cubic YLi4Ag (space group F-43m, No. 216) was studied in r2SCAN, where its cell volume per atom equals 18.8 Å3/atom.
Within LDA, rhombohedral ordered AlSe0.5S0.5 (space group R3m, No. 160) is found to have a cell volume per atom of 22.3 Å3/atom.
trigonal CaSnF6 (space group P312, No. 149) (4 GPa) was studied in r2SCAN, where its cell volume per atom equals 13.8 Å3/atom.
orthorhombic ZrRhSi (space group Pnma, No. 62) was studied in PBEsol, where its cell volume per atom equals 15.7 Å3/atom.
monoclinic CsAgC2 (space group C2/m, No. 12) was studied in mBEEF, where its cell volume per atom equals 31.3 Å3/atom.
When TiB (Pnma) is measured, the volume is 10.67 Å³/atom (diffraction). monoclinic TiB (space group P21/m, No. 11) was studied in MS-PBEl, where its cell volume per atom equals 10.7 Å3/atom.
monoclinic ScTaO4 (space group C2/c, No. 15) (-1.2% (001) biaxial strain) was studied in HSE06, where its cell volume per atom equals 10.9 Å3/atom.
tetragonal ZrAuAl2 (space group P4/mmm, No. 123) was studied in HSE06, where its cell volume per atom equals 17.4 Å3/atom.
orthorhombic BaZnOTe (space group Cmcm, No. 63) was studied in PBEsol, where its cell volume per atom equals 22.7 Å3/atom.
Experimentally, Ga2O3 (C2/m) has a volume of 10.44 Å³/atom (273 K, diffraction). Ga2O3 (space group R3m) was studied in LDA, where its cell volume per atom equals 10.1 Å3/atom.
tetragonal ordered PbS0.75Se0.25 (space group P4/mmm, No. 123) was studied in PBEsol, where its cell volume per atom equals 26.4 Å3/atom.
Within PBEsol, monoclinic Mg2Sb2Se3SI2 (space group Cm, No. 8) is found to have a cell volume per atom of 26.1 Å3/atom.
Within LDA, tetragonal SrB2C2 (space group I4/mcm, No. 140) is found to have a cell volume per atom of 11.3 Å3/atom.
Within vdW-DF3-opt1, B3As2Sb (space group P-4m2) is found to have a cell volume per atom of 15.1 Å3/atom.
In experiments on unstrained SnTe (Fm-3m), the volume is 31.45 Å³/atom (diffraction). rocksalt SnTe (+2% (111) biaxial strain) was studied in PBEsol, where its cell volume per atom equals 31.4 Å3/atom.
Within rVV10, trigonal WSn3S6Te2 (space group P3m1, No. 156) is found to have a cell volume per atom of 24.3 Å3/atom.